DFT results

PBEsol run on TaWSi4 [Cmmm], (010) surface, 4.0 Å film finished: WF = 4.45 eV
PBE+SOC run on Au [Fm3̄m], (111)-oriented surface, 4.7 Å thick film finished: WF = 5.32 eV [observed: work function = 5.31 eV (fcc, (111) face)]
GFN1-xTB (tight binding) run on NbWSe₄ [P6̄m2], neutral native Se interstitial, supercell of 54 atoms finished: average DOS within approximately ±0.4 eV of the Fermi level = 0.468 states/eV per atom
r2SCAN run on Mn₃Ir [P6₃/mmc], (0001)-oriented surface, 4.0 Å thick film (remark: doubtful) finished: surface formation energy = 2.77 J m-2
PBE run on CoFe [P-6m2], (11-20) surface, 8.6 Å film (remark: doubtful) finished: WF = 4.48 eV
PBEsol run on In₂GaAl₂P₅ [Cm], (010)-oriented surface, 8.0 Å thick film (remark: doubtful: it includes the strain energy of another functional's geometry) finished: surface formation energy = 0.82 J m-2
MS2 run on Sc₂BiO₄Cl [P4/mmm], P incorporated on the O sublattice, doped with 25% phosphorus (remark: doubtful: the moment doesn't fit the electron count, so bands are partly filled on this k-mesh) finished: net spin magnetic moment per cell = 0.753 μ_B, max. atomic spin moment ms = 0.218 μ_B
PBEsol run on Pb₆S₅Se [C2/m], (100)-oriented surface, 12.6 Å thick film finished: mean NN distance = 2.763 angstrom, vertical distance between the film's topmost and bottommost nuclei = 10.55 angstrom, shortest interatomic distance d_min = 2.728 angstrom
PBE run on BaCu [P6₃/mmc] (remark: doubtful: the average over energy may be far from the value at the Fermi level itself, and can even change the other way) finished: average DOS within approximately ±0.4 eV of the Fermi level = 0.784 states/eV per atom
PBE0 run on Al5PAs4 [I-4m2], Pb substituting for Al (site 3 of 3), 1 in 25 (remark: doubtful) finished: net spin magnetic moment per cell = 1 μ_B
PBEsol run on NbSiC₂ [R3m], Bi incorporated on the Si sublattice, site fraction 1/7 finished: average DOS within approximately ±0.4 eV of the Fermi level = 0.385 states/eV per atom
PBE run on Hg₃O₂Cl₂ [P2₁/c] finished: lattice parameter a = 6.454 angstrom, b-axis lattice constant = 7.097 angstrom, lattice parameter c = 6.983 angstrom, crystal density = 7.976 g/cm3, mean NN distance = 2.307 angstrom, conventional unit cell angle β = 113.5 ° [observed: density = 8.53 g/cm³ (black monoclinic)]
PBE run on FeTaN₂ [P6̄m2], (112̄0)-oriented surface, 8.8 Å thick film finished: mean NN distance = 1.992 angstrom, vertical distance between the film's topmost and bottommost nuclei = 7.444 angstrom, shortest interatomic distance d_min = 1.926 angstrom
PBEsol run on Zn3SSe2 [P3m1], Cl substituting for S, 1 in 4 finished: calculated max. energy gap near EF = 1.116 eV, calculated energy separation between the highest filled and lowest empty states = 0.000 eV
r2SCAN run on SrB₆ [Pm3̄m], (110)-oriented surface, 11.9 Å thick film finished: WF = 4.88 eV [observed: SrB6 (Pm-3m): work function = 2.67 eV (Richardson constant 0.14 A/cm2K2)]
MACE-MPA-0 (machine-learned potential) run on Ba₄TiSn₃O₁₂ [Im3̄m] finished: vt (polycrystal) = 3.601 km s⁻¹, elastic Debye temperature θD = 490.8 K
HSE06@PBE run on β-Si3N4 [P63/m], C substituting for N (site 1 of 2), 1 in 16 finished: calculated max. energy gap near EF = 2.495 eV, calculated energy separation between the highest filled and lowest empty states = 1.679 eV, net spin magnetic moment per cell = 1 μ_B, max. atomic spin moment ms = 0.227 μ_B [observed: undoped Si3N4 (amorphous): band gap = 5.0 eV (approximate value)]
PBEsol run on HfZr₄Se₁₀ [R3̄m], neutral Se-site vacancy (site 3 of 5), supercell of 45 atoms finished: average DOS within approximately ±0.4 eV of the Fermi level = 0.374 states/eV per atom
PBE run on BiSbTe₃, neutral Te-site vacancy (next to 2 Bi and 1 Sb) in a sheet, 20-site supercell, all Δμ = 0 relative to the elemental phases (remark: doubtful: it includes the strain energy of another functional's geometry) finished: E_form = 1.20 eV
PBEsol run on NbNiAl₂ [I4̄m2] finished: lattice parameter a = 3.775 angstrom, lattice parameter c = 8.089 angstrom
HSE06@PBE run on Cs4CaPbSn2Br12 [I4/mmm] finished: calculated band gap = 1.86 eV
PBE+rVV10L run on Co, slab model of the (110) surface, ≈8 Å thick, Co → Ir substitution at the outermost Co sites finished: average DOS within approximately ±0.2 eV of the Fermi level = 1.422 states/eV per atom, electron spin polarization in an energy window around EF = -34.62 %, max. atomic spin moment ms = 1.731 μ_B
PET-MAD-S 1.6 (machine-learned potential) run on CaCdF₄ [Pmmn] finished: bulk elastic modulus = 97 GPa
PET-MAD-S 1.6 (machine-learned potential) run on YBi₃Cl₁₂ [Im3̄m] finished: bulk elastic modulus = 36 GPa
r2SCAN+D3(BJ) run on ThAg₂ [P6/mmm], (101̄1)-oriented surface, 10.3 Å thick film finished: WF = 3.47 eV
MACE-MPA-0 (machine-learned potential) run on CoCu [P4/mmm] finished: volume = 11.5 Å^3/atom
HSE06@PBE run on InGaAlP₃ [Cm], (010)-oriented surface, 4.0 Å thick film finished: calculated band gap = 2.83 eV
PBE run on HfTa₂C₃ [Immm] finished: elastic Debye temperature θD = 572.9 K
PBEsol run on pyrite-type CdS2 [Pa-3], Br substituting for S, 1 in 16 (remark: doubtful) finished: net spin magnetic moment per cell = 1 μ_B
r2SCAN run on Ga₂SeS [Pmn2₁], (110)-oriented surface, 10.4 Å thick film finished: conduction band minimum below the vacuum level = 4.06 eV
r2SCAN+D3(BJ) run on hexagonal CdTe, neutral O interstitial defect, supercell of 36 atoms finished: calculated max. energy gap near EF = 1.327 eV, calculated energy separation between the highest filled and lowest empty states = 1.327 eV [observed: CdTe (P63mc): band gap = 1.47 eV (film, UV-Vis absorption)]
vdW-DF-cx run on AlGaN₂, nanosheet (remark: doubtful: the cell and its end members may not have kept one structure) finished: E_mix (reference: AlN and GaN sheets of the same type) = -0.019 meV per atom